Compound, Space group, Case, expt., Method, Average volume per atom [Å3/atom]
La3YFe4O12, Im-3m, -, -, PET-OMat-S (machine-learned potential), 12.2
cubic germanium telluride, -, -, volume 27.27 Å³/atom (diffraction), DFT-PBEsol, 25.7
CsCl-type LiAg, Pm-3m, -, volume 15.90 Å³/atom (diffraction), PET-MAD-S 1.6 (machine-learned potential), 15.6
InGaN2, P-4m2, -, -, PET-OMat-S (machine-learned potential), 13.8
PtPb4, Ccce, -, PtPb4 (P4/nbm): volume 26.55 Å³/atom (diffraction), DFT-PBEsol, 26.8
HfMo2N3, P-6m2, -2.4% biaxial strain in the (0001) plane, -, DFT-r2SCAN, 10.2
Cu6SnGa, Pmm2, -, -, PET-MAD-S 1.6 (machine-learned potential), 13.1
Ge2Si5C5, Cm, -, -, PET-OMAD-S (machine-learned potential), 12.6
hexagonal ReB2, P63/mmc, -, volume 9.08 Å³/atom (diffraction), PET-OMAD-S (machine-learned potential), 9.0
CdHgS2, P-4m2, -, -, DFT-r2SCAN, 25.7
aluminum antimonide (AlSb), -, -, volume 28.86 Å³/atom (diffraction), r2SCAN+rVV10, 29.3
NaLiNb2O6, R3, biaxially strained by -1.5% in the (11-20) plane, -, DFT-PBEsol, 11.7
MnFe2Ni3, C2/m, -, -, MACE-MPA-0 (machine-learned potential), 11.4
Ti3CN2, C2/m, biaxially strained by -2% in the (001) plane, -, GFN1-xTB (tight binding), 9.2
PbAl2Te4, I422, -, -, DFT-PBEsol, 30.9
antiferrodistortive strontium titanate, -, under uniaxial strain of -1% in the [001] direction, unstrained SrTiO3 (I4/mcm): volume 11.84 Å³/atom (diffraction), PET-OMat-S (machine-learned potential), 12.2